DFT results

Task: estimate the HSE result for Cu2SnIn in P-6m2, No. 187 (1 + 1 superlattice).
Answer: theoretical E_gap 0.00 eV

Q: What does HSE give for RhIrTi in P2/c, No. 13 (2 + 2 superlattice)?
A: The theoretical E_gap is 0.00 eV.

Q: What does GGA-PBEsol give for LaBrClI in Pm (3 + 3 superlattice)?
A: The theoretical E_gap is 2.65 eV.

In experiments on Ti (P63/mmc), the band gap is 0 eV (a metal, no gap).
Task: estimate the HSE result for alpha-Ti in P6_3/mmc, No. 194.
Answer: theoretical E_gap 0.00 eV